With r2SCAN+rVV10, we obtain for a sheet of MnIrCl6 [C2] (1 layer) a mean nearest-neighbour (NN) spacing of 2.341 angstrom, a thickness t measured between outermost atomic centres of 2.823 angstrom, an a-axis lattice constant of 6.069 angstrom and a b lattice parameter of 10.34 angstrom.

Calculations on a barium dopant on a strontium site (Ba_Sr) in SrSi2 [R-3m, no. 166] (1 of 8 replaced) with GGA-PBEsol yield a mean density of states in a window of roughly ±0.4 eV centred on EF of 0.219 states/eV per atom.

With GGA-PBEsol, we obtain for RbSrCl2Br [P4/mbm] a G_VRH of 9.43 GPa, a polycrystalline Young's modulus (Hill) of 24.60 GPa, a stiffness matrix element C11 of 30.00 GPa, a stiffness matrix element C12 of 20.25 GPa and a stiffness matrix element C13 of 8.60 GPa.

Calculations on Cs3ClBr2 (10-10) [P-3m1, no. 164] (13.0 Å slab) with GGA-PBEsol yield a valence band maximum below the vacuum level of 4.85 eV.

Calculations on Ba2V3O9 [P2_1, no. 4] with r²SCAN yield an a-axis lattice constant of 8.315 angstrom, a b lattice parameter of 5.897 angstrom, a c lattice constant of 9.350 angstrom and a lattice angle β of the conventional cell of 114.4 deg. As measured, Ba2V3O9 (P21) has a = 8.117, b = 5.97, c = 9.29 Å (single crystal, single-crystal diffraction, on the paper's own axes).

Calculations on the (10-10) surface of Mg3Pt2PdGa3 [P-62m] (18.1 Å film) with HSE yield a work function φ of 3.85 eV.

Calculations on the (11-20) surface of Cs2SiH6 [P-3m1] (5.7 Å film) with HISS+SOC yield a valence band maximum below the vacuum level of 4.34 eV.

With PET-OMAD-S (machine-learned potential), we obtain for a nitrogen dopant on a sulfur site (N_S) (site 4 of 4) in In3GaS4Te2 [Cm, no. 8] (1 of 12 replaced) a ΔE_sub of 2.83 eV.

Calculations on an antimony dopant on a tin site (Sb_Sn) (site 2 of 4) in VSn4S3Se7 [P3m1, no. 156] (1 of 12 replaced) with PBEsol+DMFT yield a largest lasting magnetic moment of any d shell in the paramagnetic regime of 1.856 Bohr magnetons and a maximum short-time (τ = 0) d-shell moment of 2.343 Bohr magnetons.

Calculations on CdSnZnO3 [P2_1/m, no. 11] with M05-2X yield a calculated largest energy gap near the Fermi level of 4.567 eV and a calculated occupied-unoccupied gap of 4.567 eV.

Calculations on an arsenic dopant on a sulfur site (As_S) in Ag2In2STe3 [C2, no. 5] (1 of 4 replaced) with MACE-MPA-0 (machine-learned potential) yield a ΔE_sub of 0.92 eV.

Calculations on CdHg2Zn2Te5 (010) [R3m, no. 160] (6.7 Å slab) with HSE yield a surface energy per unit area of 0.20 J/m2.

Calculations on a hafnium dopant on a tantalum site (Hf_Ta) (10-fold site) in Ta2Ni3 [P4/nmm, no. 129] (1 of 16 replaced) with r2SCAN+SOC yield a mean density of states in a window of roughly ±0.4 eV centred on EF of 0.457 states/eV per atom.

Calculations on a neutral vacant arsenic site (Vac_As) (site 1 of 5) in InAl5As5Sb [Cm, no. 8] (36-atom cell, chemical potentials of the pure elements) with PET-OMat-S (machine-learned potential) yield a ΔEf of 3.55 eV.

Calculations on the (100) surface of alpha-WB [I41/amd] (4.7 Å film) with r²SCAN yield a mean density of states in a window of roughly ±0.2 eV centred on EF of 0.517 states/eV per atom.

With GGA-PBEsol, we obtain for an aluminum dopant on a nickel site (Al_Ni) in L12 Ni3Fe [Pm-3m, no. 221] (1 of 24 replaced) a ΔE_sub of -0.72 eV.

With OFR2, we obtain for a neutral Si-on-Ta antisite (9-fold site) in Ta2Si [Pnma] (24-atom cell, Si-rich) (remark: doubtful: it includes the strain energy of another functional's geometry) a ΔEf of 1.67 eV.

With GGA-PBEsol, we obtain for Ti6ZnAs2 [P-62m, no. 189] a mean density of states in a window of roughly ±0.2 eV centred on EF of 0.697 states/eV per atom, a G_VRH of 79.01 GPa, a polycrystalline Young's modulus (Hill) of 200.1 GPa, a stiffness matrix element C11 of 254.8 GPa, a stiffness matrix element C12 of 99.64 GPa and a stiffness matrix element C13 of 97.22 GPa.

With GGA-PBEsol, we obtain for BaAl2Ge2 (100) [I4/mmm, no. 139] (8.5 Å slab) a work function φ of 3.84 eV.

With GGA-PBEsol, we obtain for a chromium dopant on a nickel site (Cr_Ni) (site 2 of 2) in α-NiMoO4 (1 of 4 replaced) a ΔE_sub of -2.26 eV.

With r2SCAN+D3(BJ), we obtain for Sc2PdSi2 (100) [P4/mbm, no. 127] (9.5 Å slab) a work function φ of 3.65 eV.

With LDA, we obtain for an antimony dopant on a tellurium site (Sb_Te) (site 2 of 5) in Pb8Sn2Se5Te5 [P1, no. 1] (1 of 10 replaced) (remark: doubtful: it includes the strain energy of another functional's geometry) a ΔE_sub of 1.01 eV.

Calculations on Hf substituting for Zr in ZrNb2CN2 [P-3m1] (1 in 4) with mBEEF yield a mean density of states in a window of roughly ±0.4 eV centred on EF of 0.372 states/eV per atom.

Calculations on Cd4MgHgZn2Te8 [Imm2, no. 44] with r²SCAN yield a cell volume per atom of 33.3 Å3/atom.